Simulation summary

Within PBEsol, Ga4AlAs5 in I-4 is found to have a lowest optical phonon at the zone centre (negative if imaginary) of 87.09 cm⁻¹.
Ta2Ni3Rh in R-3m was studied in PBEsol, where its volume equals 13.2 Å³ per atom.
Within PBEsol, BaMg2P2 in Fddd, #70 is found to have a volume of 24.9 Å³ per atom.
HfRuCoAl in F-43m was studied in LDA (remark: without LO-TO splitting), where its highest zone-center phonon equals 311 cm⁻¹.
Within PBEsol, Ga3BNSb3 in Cm, #8 is found to have a bulk modulus of 56 GPa.
Within PBEsol+D3, Si2CGe in I-42d, #122 is found to have a calculated smallest direct gap of 0.453 eV.
Within HSE06+D3(BJ), MgAu2F8 in C2/m, #12 (-3% biaxial strain in the (001) plane) is found to have a calculated band gap of 4.05 eV.
SbLaO3 in R3m, #160 was studied in CHGNet 0.3.0 (machine-learned potential), where its volume equals 21.5 Å³ per atom.
As measured, unstrained Fe3Ga (Pm-3m) has a volume of 12.67 Å³/atom (diffraction). Within r2SCAN, L12 Fe3Ga (-1% biaxial strain in the (001) plane) is found to have a volume of 12.0 Å³ per atom.
BaSr2Ga3 in P-1, #2 was studied in PBEsol, where its transverse speed of sound in a polycrystal equals 1.798 km/s and its elastic Debye temperature equals 183.0 K.
Within vdW-DF3-opt2, Ta2AlC in R3m is found to have a density of states within about 0.2 eV of the Fermi level of 0.333 states/eV per atom and a mean Fermi velocity of 5.658 10⁵ m/s.
SrPb2Bi in P4/mmm, #123 (+1.6% biaxial strain in the (110) plane) was studied in LDA, where its mean Fermi velocity equals 6.346 10⁵ m/s, its energy relative to the unstrained cell equals 3.945 meV/atom and its mean in-plane stress, positive in tension equals 1.344 GPa.